First-principles data

Within GGA-PBEsol, cubic aluminium antimonide (AlSb) in F4̄3m (+1.5% biaxial strain in the (001) plane) is found to have a bulk modulus of 51 GPa. Experimentally, unstrained AlSb (F-43m) has a bulk modulus of 58.2 GPa.

cubic Br4 Na1 Rb3 in Pm3̄m was studied in DFT-LDA, where its transverse speed of sound in a polycrystal equals 1.554 km/s and its elastic Debye temperature equals 158.6 K.

Within GGA-PBEsol, cubic Ir3 Nb1 in Pm3̄m is found to have a bulk modulus of 349 GPa.

tetragonal Al1 Ga1 Sb2 in P4̄m2 (-1.2% biaxial strain in the (001) plane) was studied in HSE06@PBE, where its theoretical band gap equals 0.97 eV.